First-principles data

Compound	Space group	Case	Theory	Remark	Result	experiment
Ba₃BPO₃	No. 194	+1% equibiaxial strain in (0001)	PET-MAD-S 1.6+D3(BJ) (machine-learned potential)	-	volume per atom 22 Å3/atom	unstrained Ba3BPO3 (P63/mmc): volume 22.13 Å³/atom (diffraction)
Bi₂FeAlO₆	No. 123	-	PET-OMat-S (machine-learned potential)	-	frequency of the lowest Γ-point optical mode (negative values denote imaginary frequencies) -186.7 cm^-1	-
Mg₂CdPb	No. 25	-1% equibiaxial strain in (100)	DFT-PBE	-	calculated bandgap 0.0 eV	-
BaNi₂Sb₂O₈	No. 146	-	CHGNet 0.3.0 (machine-learned potential)	-	bulk modulus 27 GPa	-
AlBP2	P1	P1 order	DFT-PBEsol	-	calculated density 2.623 g/cm^3; mean nearest-neighbour (NN) spacing 2.077 angstrom; lattice parameter a 6.758 angstrom; lattice parameter b 6.921 angstrom; lattice constant c 7.053 angstrom	-
NiWMo₂	No. 35	under uniaxial strain of -1.6% in the [100] direction	DFT-PBE	-	volume per atom 15 Å3/atom	-
Pb₂FeNbO₆	No. 123	in the Ba₂FeNbO₆ lattice	DFT (LDA)	-	magnetic moment per atom 0.4 μ_B/atom	-
silver indium diselenide	No. 166	under uniaxial strain of +0.8% in the [1-100] direction	PET-OMat-S (machine-learned potential)	-	volume per atom 23 Å3/atom	unstrained AgInSe2 (I-42d): volume 27.27 Å³/atom (diffraction)
Ta₃Nb₃V₂N₈	No. 156	-	MACE-MPA-0 (machine-learned potential)	-	frequency of the lowest Γ-point optical mode (negative values denote imaginary frequencies) 34.09 cm^-1	-
InGa3P3As	Cm	-	DFT-PBE	-	lattice parameter a 13.28 angstrom; lattice parameter b 4.009 angstrom; lattice constant c 6.973 angstrom; calculated density 4.467 g/cm^3; mean nearest-neighbour (NN) spacing 2.416 angstrom; conventional unit-cell parameter β 99.89 deg	-
yttrium monotelluride	No. 187	-	DFT (r2SCAN)	-	calculated bandgap 0.0 eV	YTe (Fm-3m): band gap 0 eV (a metal, no gap)
CuPt-ordered InP₀.₅As₀.₅	-	+3% biaxial (0001) strain at constant perpendicular cell length	PW91	without LO-TO splitting	highest optical phonon frequency at Γ 277 cm^-1	-
Mg₂CdFeO₄	No. 123	under an applied pressure of 10 GPa	DFT-PBE	-	magnetic moment per atom 0.4 μ_B/atom	-
ZrSi2	Cmcm	-0.5% biaxial strain in the (001) plane	DFT-PBEsol	-	calculated bandgap 0.0 eV	unstrained ZrSi2 (Cmcm): band gap 0 eV (metallic, no gap)
AgGa	Cmmm	on the lattice of AgAl	DFT-PBE	-	calculated bandgap 0.0 eV	-
Ag₃Cu₃Sb₂	No. 25	-	DFT (LDA)	-	density of electronic states g(E) within roughly 0.2 eV on either side of the Fermi level 0.274 states/eV per atom	-